tetragonal lead titanate in P4mm / SevenNet-0 (machine-learned potential) / cell volume per atom 14.3 Å³/atom; vs expt.: volume = 12.68 Å³/atom (298 K, diffraction)
monoclinic SnPtS<sub>4</sub> in P2/m / optB88-vdW / directionally averaged hole effective mass (harmonic mean) 0.487 m₀
monoclinic Ge<sub>2</sub>CO<sub>6</sub> in C2 / DFT (PBEsol) / directionally averaged hole effective mass (harmonic mean) 3.644 m₀
orthorhombic Ba<sub>2</sub>LaAu<sub>3</sub>O<sub>7</sub> in Pmmm / LAK / density of states within about 0.4 eV of the Fermi energy 0.129 states/eV per atom
TaNbC in P3m1 / DFT (PBEsol) (remark: doubtful: it includes the strain energy of another functional's geometry) / heat of formation -0.60 eV per atom
orthorhombic GeSi<sub>2</sub>O<sub>6</sub> in C222 / DFT (PBE) / cell volume per atom 15.0 Å³/atom
BaPbTi2O6 in P4/mmm / PET-OMAD-S (machine-learned potential) (remark: without LO-TO splitting) / highest phonon wavenumber at q = 0 (without LO–TO splitting) 666 cm^-1
Al2PAs in Pm / DFT (PBEsol) / directionally averaged hole effective mass (harmonic mean) 0.286 m₀ / isotropic shear modulus μ (Hill approximation) 42.53 GPa / E<sub>VRH</sub> 108.2 GPa / ν<sub>H</sub> 0.272 / empirical Vickers hardness estimate 6.421 GPa
orthorhombic TiGeO<sub>4</sub> in Cmmm, +1.6% biaxial strain in the (001) plane, other dimensions held / rigid-ion Morse (force field) / strain energy 8.337 meV per atom / mean biaxial stress (tension positive) 7.998 GPa
trigonal SnSSe in P-3m1 / PBE+D3(BJ) / wavenumber of the lowest-lying optical phonon at the Brillouin zone centre (negative if imaginary) 28.11 cm^-1
tetragonal RbAgO in P4/nmm, on the lattice of RbKO / MACE-MPA-0 (machine-learned potential) / wavenumber of the lowest-lying optical phonon at the Brillouin zone centre (negative if imaginary) -60.55 cm^-1
tetragonal MnFeNi<sub>6</sub> in P4/mmm, +0.75% biaxial strain in the (001) plane / DFT (PBE) / magnetization M 1.24 μ_B/atom
tetragonal SnZnO<sub>2</sub> in P4mm / DFT-LDA / CBM effective mass 0.51 m₀
2H-CdI2 in P-3m1 / PBE+D3(BJ) / cell volume per atom 35.4 Å³/atom; vs expt.: CdI2 (P3m1): volume = 35.47 Å³/atom (diffraction)
rhombohedral WMoS<sub>4</sub> in R3m / GFN1-xTB (tight binding) (remark: doubtful: it relaxed to a cell whose proportions differ from the given one's by over 8%) / CBM effective mass 0.86 m₀
orthorhombic PdNiGe<sub>2</sub> in Pmn2<sub>1</sub>, -1.6% biaxial strain in the (010) plane / optB86b-vdW / density of states within about 0.2 eV of the Fermi energy 0.279 states/eV per atom / strain energy 3.133 meV per atom / mean biaxial stress (tension positive) -2.018 GPa
trigonal MgCdZn<sub>2</sub>Se<sub>4</sub> in P3m1 / MACE-MPA-0 (machine-learned potential) / cell volume per atom 26.2 Å³/atom
tetragonal CdHgTe<sub>2</sub> in P-4m2 / MACE-MPA-0 (machine-learned potential) / cell volume per atom 36.9 Å³/atom
rhombohedral InGa<sub>2</sub>AlO<sub>6</sub> in R3 / DFT-LDA (remark: doubtful) / directionally averaged hole effective mass (harmonic mean) 1.611 m₀
monoclinic FeNiP<sub>2</sub>Br<sub>2</sub> in Pm, -1.2% biaxial strain in the (001) plane / DFT (PBEsol) / density of states within about 0.2 eV of the Fermi energy 0.539 states/eV per atom / strain energy 2.208 meV per atom / mean biaxial stress (tension positive) -1.679 GPa
rhombohedral yttrium orthoaluminate in R-3c / DFT (r2SCAN) / total-energy difference E − E_Pnma 25.92 meV per atom
3R-CuYO<sub>2</sub> / DFT (PBEsol) / wavenumber of the lowest-lying optical phonon at the Brillouin zone centre (negative if imaginary) 121.3 cm^-1
tetragonal NbBi in I4<sub>1</sub>md, -0.8% biaxial strain in the (001) plane / DFT-LDA / cell volume per atom 22.2 Å³/atom
orthorhombic AgSb<sub>2</sub>Au in Cmmm / DFT (r2SCAN) / density of states within about 0.2 eV of the Fermi energy 0.366 states/eV per atom / mean magnitude of the group velocity on the Fermi surface 12.96 10⁵ m/s
hexagonal BaSiN<sub>2</sub> in P-6m2 / rev-vdW-DF2 (remark: doubtful) / heat of formation 1.07 eV per atom
orthorhombic Pt<sub>3</sub>Pd in Cmmm, -1% uniaxial strain along [100] / EAM (force field) / strain energy 0.934 meV per atom / uniaxial stress σ (positive in tension) -2.023 GPa
cubic Cs<sub>2</sub>HgSe in Fm-3m / vdW-DF-C09 / elastic stiffness constant C<sub>44</sub> 20.84 GPa / ν<sub>H</sub> 0.310 / longitudinal acoustic velocity (polycrystalline average) 2.493 km s⁻¹ / transverse acoustic velocity v<sub>T</sub> in polycrystalline form 1.309 km s⁻¹ / Debye temperature from elastic constants 132.0 K
orthorhombic GaAlNP in Pmc2<sub>1</sub> / DFT (PBEsol) (remark: doubtful: the gap is so narrow that the bands may be crossed or inverted) / calculated band gap 0.13 eV
hexagonal-diamond germanium in P6<sub>3</sub>/mmc / DFT (r2SCAN) / cell volume per atom 22.9 Å³/atom; vs expt.: Ge (Fd-3m): volume = 22.64 Å³/atom (298 K, diffraction)
orthorhombic germanium difluoride in P2<sub>1</sub>2<sub>1</sub>2<sub>1</sub>, +4.5% uniaxial strain along [001], other dimensions held / DFT (PBE) / CBM effective mass 1.15 m₀
Cd4TeSe3 in P-43m / PBEsol+D3 / cell volume per atom 29.0 Å³/atom
rhombohedral HfZr<sub>2</sub>Ti<sub>2</sub>N<sub>5</sub> in R-3m / MS2 / density of states within about 0.2 eV of the Fermi energy 0.345 states/eV per atom